With CHGNet 0.3.0 (machine-learned potential), we obtain for Ta4CN3 (R-3m) (at 7.5 GPa) a volume of 10.7 Å³ per atom. Calculations on chalcopyrite CuGaTe2 with PET-MAD-S 1.6 (machine-learned potential) yield a formation energy of -0.36 eV per atom. In the lab, it shows a formation enthalpy of -168.2 kJ/mol. With PET-MAD-S 1.6 (machine-learned potential), we obtain for TaW2Mo (Pmmm, orthorhombic) a bulk modulus of 203 GPa. With EAM (force field), we obtain for WCo (Pm-3m, cubic) a volume of 13.8 Å³ per atom. With PET-OMat-S (machine-learned potential), we obtain for TaNbMoSi6 (P2221, orthorhombic) (P2221 chemical order, 100% hetero-pairs) a bulk modulus of 188 GPa. Calculations on CrSe2 (P63/mmc, hexagonal) (ε_biax = +1% in the (0001) plane) with r2SCAN+rVV10 yield an energy relative to the unstrained cell of 2.454 meV/atom and a mean in-plane stress, positive in tension of 2.077 GPa. With PET-OMAD-S (machine-learned potential), we obtain for K6Cl5I (Cmmm, orthorhombic) (remark: without LO-TO splitting) a highest zone-center phonon of 184 cm⁻¹. With DFT (PBEsol), we obtain for a sheet of CdGeI6 an electron affinity of 5.67 eV. With r2SCAN meta-GGA, we obtain for NiAuSn8 (C222, orthorhombic) a volume of 24.1 Å³ per atom. Calculations on Si2CGe (P-4m2, tetragonal) (ε_biax = -2% in the (001) plane) with DFT (PBE) yield a lattice constant a of 3.388 Å, a lattice constant c of 5.233 Å, a density of 3.893 g/cm³, a mean distance to the nearest neighbour of 2.062 Å, a shortest distance from Si to its first shell of neighbours of 1.969 Å and a longest distance from Si to its first shell of neighbours of 1.969 Å. With DFT-LDA, we obtain for Ba2TiMoO6 (Fm-3m) a density of states within about 0.2 eV of the Fermi level of 0.346 states/eV per atom. With GFN1-xTB (tight binding), we obtain for B6N5P (R32, rhombohedral) a lowest optical phonon at the zone centre (negative if imaginary) of -236.2 cm⁻¹. With DFT-LDA, we obtain for ordered W0.75Mo0.25Te2 (P-6m2, hexagonal) (ε_biax = +1.5% in the (0001) plane) a calculated band gap of 0.64 eV. With PBEsol0, we obtain for CaFCl (P4/nmm, tetragonal) (ε_biax = +1.5% in the (001) plane) a calculated band gap of 7.83 eV. With vdW-DF-cx, we obtain for a two-dimensional (2D) nanosheet of ScSbSeTe2 a mean in-plane Young's modulus of the sheet of 66.20 N/m. Calculations on InAl5Sb6 (P3m1, trigonal) with DFT (PBEsol) (remark: without LO-TO splitting) yield a highest zone-center phonon of 323 cm⁻¹. With PET-OMAD-S+D3(BJ) (machine-learned potential), we obtain for ordered InSe0.5S0.5 (P-6m2, hexagonal) (uniaxially strained by -1.5% along [11-20]) an energy relative to the unstrained cell of 1.192 meV/atom and a uniaxial stress, positive in tension of -0.987 GPa. With PET-MAD-S 1.6 (machine-learned potential), we obtain for rhombohedral perovskite CsGeBr3 a volume of 36.6 Å³ per atom. With SevenNet-l3i5 (machine-learned potential), we obtain for K2WCl6 (Fm-3m, cubic) a bulk modulus of 11 GPa. Calculations on ordered W0.75Mo0.25STe (Pm, monoclinic) with r2SCAN+D3(BJ) yield a formation energy of -0.43 eV per atom. Calculations on BaCaF2Cl2 (P4mm) (+1.6% uniaxial strain along [001]) with DFT-LDA yield an energy relative to the unstrained cell of 0.672 meV/atom and a uniaxial stress, positive in tension of 0.816 GPa. With DFT (PBE), we obtain for K2NaCl3 (P-3m1) (+2.4% biaxial strain in the (0001) plane) a static dielectric constant of 6.7. With r2SCAN meta-GGA, we obtain for a sheet of In5GaS6 (remark: doubtful) an electron affinity of 4.38 eV. With MACE-MPA-0 (machine-learned potential), we obtain for rock-salt YS (Fm-3m) a volume of 21.3 Å³ per atom. Experimentally, it has a volume of 20.65 Å³/atom (diffraction). Calculations on LiPdAl2 (Fm-3m, cubic) with DFT (PBEsol) yield a density of 4.989 g/cm³, a mean distance to the nearest neighbour of 2.625 Å, a lattice constant a of 6.062 Å and a mean distance from the Al site to its 8 nearest neighbours of 2.625 Å. Experiment gives it a = 6.046 Å (diffraction). With PET-OMat-S (machine-learned potential), we obtain for Ti2Co2GeSi (P-6) (+1.5% uniaxial strain along [0001]) an energy relative to the unstrained cell of 1.490 meV/atom and a uniaxial stress, positive in tension of 2.379 GPa. With GFN1-xTB (tight binding), we obtain for ordered Ga0.75Al0.25Sb0.25As0.75 (Cm, monoclinic) a volume of 24.5 Å³ per atom. Calculations on BaCd2As2 (P-3m1, trigonal) (at the lattice parameters of BaCd2Sb2) with DFT (PBEsol) yield a mean distance to the nearest neighbour of 2.985 Å and a mean distance from the As site to its 4 nearest neighbours of 2.868 Å. With HSE06 hybrid DFT, we obtain for rutile SnO2 (ε_biax = +0.75% in the (110) plane) a calculated band gap of 2.28 eV. When SnO2 (P42/mnm) is measured, the band gap is 3.5 eV (n-type electrode). With DFT (PBEsol), we obtain for In3V3N8 (P-6, hexagonal) (remark: doubtful: the gap is so narrow that the bands may be crossed or inverted) a calculated smallest direct gap of 0.778 eV. With DFT-LDA, we obtain for ZnTe (P63mc, hexagonal) (uniaxially strained by -1% along [0001]) a volume of 27.8 Å³ per atom. Measurements on unstrained ZnTe (F-43m) find a volume of 28.22 Å³/atom (diffraction). With DFT (PBE), we obtain for Fe8Co7Ni (P4/mmm, tetragonal) (ε_biax = +0.5% in the (001) plane) a lattice constant a of 2.862 Å, a lattice constant c of 22.59 Å, a density of 8.238 g/cm³, a mean distance to the nearest neighbour of 2.465 Å, a shortest distance from Co to its first shell of neighbours of 2.453 Å and a longest distance from Co to its first shell of neighbours of 2.472 Å.